We ran GGA-PBEsol on ScAlN2 (space group P3m1) and found that its min. optical phonon freq. at Γ (imag. as negative) is 207.2 cm^-1, its average lattice thermal conductivity at 300 K is 69.27 W/(m·K), its in-plane (⊥ c) lattice thermal conductivity at 300 K is 74.83 W/(m·K), its lattice thermal conductivity parallel to c (300 K) is 58.14 W/(m·K) and its Tr(κL)/3 at 300 K with zero isotopic mass variance is 69.30 W/(m·K). We ran GGA-PBEsol on Ti2Pt (space group I4/mmm) and found that its formation energy per atom is -0.72 eV/atom. When monoclinic HfSnO₄ (space group C2/c) ((100) plane strained biaxially by -0.75%) is calculated with GGA-PBEsol, the strain-induced change in total energy is 1.675 meV atom⁻¹ and the avg. in-plane stress (+ = tension) is -3.215 GPa. When Cs6OTe2 (space group P-3m1) is calculated with MACE-MPA-0 (machine-learned potential), the bulk modulus B0 is 12 GPa. When A15 Mo3Al (space group Pm-3n) is calculated with GGA-PBEsol, the N(E) within ~0.2 eV of EF is 0.434 states/eV per atom. When trigonal Hf₄TiS₆Se₄ (space group P3m1) (under uniaxial strain of -1% in the [11̄00] direction) is calculated with r²SCAN+D3(BJ), the strain-induced change in total energy is 0.958 meV atom⁻¹ and the uniaxial normal stress (compression negative) is -1.345 GPa. We ran DFT-LDA on rock-salt ScSe (space group Fm-3m) (remark: without LO-TO splitting) and found that its top zone-centre optical mode is 256 cm^-1. When monoclinic Pb₃S₂Se (space group C2/c) ((001) plane strained biaxially by -2.4%) is calculated with GGA-PBEsol, the min. optical phonon freq. at Γ (imag. as negative) is 43.83 cm^-1. When cubic W₃Te (space group Pm3̄n) is calculated with r²SCAN, the N(E) within ~0.2 eV of EF is 0.598 states/eV per atom. When orthorhombic La₂S₂Se (space group Immm) is calculated with PET-OMAD-S (machine-learned potential), the cell volume per atom is 32.7 Å^3/atom. When rhombohedral Y₂Zr₃Zn₂ (space group R3m) (constrained to the La₂Zr₃Zn₂ lattice) is calculated with HISS, the calculated energy band gap is 0.00 eV. When orthorhombic PbTi₂O₅ (space group Pmmn) (constrained to the CaTi₂O₅ lattice) is calculated with GW (G0W0@HSE06), the calculated lowest direct bandgap is 4.496 eV. We ran PBEsol+D3(BJ) on orthorhombic MgCd₃Se₂Te₂ (space group Amm2) and found that its calculated energy band gap is 0.69 eV. When monoclinic MgZnGeSe₂S₂ (space group C2) is calculated with r²SCAN, the formation energy per atom is -0.84 eV/atom. When tetragonal Lu₆CoRhNi₄ (space group I4/mmm) is calculated with GGA-PBEsol, the formation energy per atom is -0.47 eV/atom. When trigonal Sn₂As₂STe₄ (space group P3̄m1) (constrained to the Sn₂Sb₂STe₄ lattice) is calculated with r²SCAN+rVV10 (remark: without LO-TO splitting), the top zone-centre optical mode is 195 cm^-1. When orthorhombic Hg₂SeS (space group Cmmm) is calculated with GGA-PBEsol, the formation energy per atom is -0.17 eV/atom. When tetragonal Co₄PtAl₅ (space group P4/mmm) is calculated with r²SCAN, the min. optical phonon freq. at Γ (imag. as negative) is 62.81 cm^-1. We ran PET-OMAD-S (machine-learned potential) on hexagonal Hg₃STe₂ (space group P6₃mc) and found that its bulk modulus B0 is 44 GPa. We ran r²SCAN on orthorhombic Nb₁₁Os (space group Immm) and found that its cell volume per atom is 17.6 Å^3/atom. We ran DD-RSH-CAM on trigonal CsRbTeF₆ (space group P3) ((0001) plane strained biaxially by +0.5%) and found that its calculated lowest direct bandgap is 9.127 eV. When cubic LiPtAl₂ (space group Fm3̄m) is calculated with r²SCAN+rVV10, the cell volume per atom is 13.7 Å^3/atom. In experiments on it, the volume is 13.44 Å³/atom (diffraction). We ran GGA-PBEsol on tetragonal La₂InGa (space group P4/mmm) (remark: without LO-TO splitting) and found that its top zone-centre optical mode is 120 cm^-1. When orthorhombic WMoIrPt (space group Pmmm) is calculated with PET-OMat-S (machine-learned potential), the modulus of rigidity (Hill average) is 156.4 GPa, the VRH Young's modulus is 397.2 GPa, the isotropic Poisson ratio (VRH) is 0.270, the aggregate compressional wave velocity VP is 5.226 km/s, the shear sound speed (polycrystalline) is 2.933 km/s and the Debye temperature ΘD from the average sound velocity is 392.0 K. We ran AM05 on tetragonal ScZrFeCo (space group P4mm) and found that its N(E) within ~0.4 eV of EF is 0.589 states/eV per atom. When monoclinic Rb₃GaP₂O₈ (space group C2/m) is calculated with HSE, the calculated energy band gap is 6.21 eV. When tetragonal SrZn₂GaGe (space group I4mm) is calculated with MS-PBEl, the formation energy per atom is -0.39 eV/atom. We ran r²SCAN+rVV10 on hexagonal Mn₂Ge (space group P6₃/mmc) ((0001) plane strained biaxially by +1%) and found that its N(E) within ~0.2 eV of EF is 0.521 states/eV per atom, its spin polarization around the Fermi energy is -25.67 %, its maximum site-projected spin moment is 3.475 μB, its strain-induced change in total energy is 2.594 meV atom⁻¹ and its avg. in-plane stress (+ = tension) is 2.756 GPa. When NaCl-type MoN is calculated with HSE03, the cell volume per atom is 9.9 Å^3/atom. In the lab, MoN (P63mc) shows a volume of 10.01 Å³/atom (diffraction). We ran WC on tetragonal FePtCoNi₅ (space group P4/mmm) and found that its magnetic moment is 1.01 μB per atom. When trigonal HgZn₇S₈ (space group P3m1) is calculated with Stillinger-Weber (force field) (remark: without LO-TO splitting), the top zone-centre optical mode is 468 cm^-1. We ran GGA-PBEsol on tetragonal Cu₂PdZn₄ (space group I4/mmm) and found that its formation energy per atom is -0.15 eV/atom.